{"formula": "CsScSnCl6", "sg": "P312, No. 149", "xc": "r²SCAN+rVV10", "remark": "elastically unstable", "mass density [g/cm3]": 2.70}
{"formula": "La2Pt3Ga4Sn", "sg": "P-4m2, No. 115", "xc": "r²SCAN", "Sn 5p projected DOS at the Fermi level (states/eV per Sn atom)": 0.24}
{"formula": "K2Zn3AlF12", "sg": "R-3m, No. 166", "xc": "r²SCAN", "enthalpy of formation [eV per atom]": -2.86}
{"formula": "C4H5N9Zn", "sg": "P2_1/c, No. 14", "xc": "r²SCAN+rVV10", "calculated band-gap energy [eV]": 4.32}
{"formula": "Y2ScZrN4", "sg": "P2/m, No. 10", "xc": "r²SCAN", "R at λ = 450 nm [%]": 22, "R at λ = 550 nm [%]": 11, "R at λ = 633 nm [%]": 2, "R at λ = 650 nm [%]": 1}
{"formula": "SiAs", "sg": "Cmc21", "xc": "HSE06", "calculated band-gap energy [eV]": 1.86, "experiment": "SiAs (C2/m): band gap 1.45 eV (powder, diffuse reflectance)"}
{"formula": "CdInSnCl5", "sg": "C2/c, No. 15", "xc": "r²SCAN+rVV10", "shortest Cd–Cl bond length [angstrom]": 2.48, "shortest Sn–Cl bond length [angstrom]": 2.75, "shortest In–Cl bond length [angstrom]": 2.91}
{"formula": "AgCuF3", "sg": "C2/m, No. 12", "xc": "r²SCAN shifted to the HSE06 gap", "refractive index n at 30° from [100] (λ = 589 nm)": 1.70, "principal refractive index at 589 nm (axis inclined 16° to c)": 1.87, "b-axis refractive index at 589 nm": 1.93}
{"formula": "C6H7Cl2N", "sg": "P-1, No. 2", "xc": "r²SCAN+rVV10", "occupation n_3p per Cl atom": 5.4, "Cl 3p-band center vs. VBM (occupied states) [eV]": -1.30}
{"formula": "Ba6InAl", "sg": "I4/mmm, No. 139", "xc": "r²SCAN", "shortest Ba–Al bond length [angstrom]": 3.61, "shortest Ba–In bond length [angstrom]": 3.61, "nearest-neighbour spacing d(Ba–Ba) [angstrom]": 3.91}
{"formula": "CaAg5F8", "sg": "I-4, No. 82", "xc": "r²SCAN", "average electron effective mass [m0]": 10.00}
{"formula": "Ca2CuGe3", "sg": "Fmmm", "xc": "r²SCAN", "occupation n_3d per Cu atom": 9.8, "centroid of the occupied Cu 3d PDOS (E_F = 0) [eV]": -3.49, "occupation n_4s per Ge atom": 1.5, "centroid of the occupied Ge 4s PDOS (E_F = 0) [eV]": -9.03, "occupation n_4p per Ge atom": 3.5, "centroid of the occupied Ge 4p PDOS (E_F = 0) [eV]": -2.95}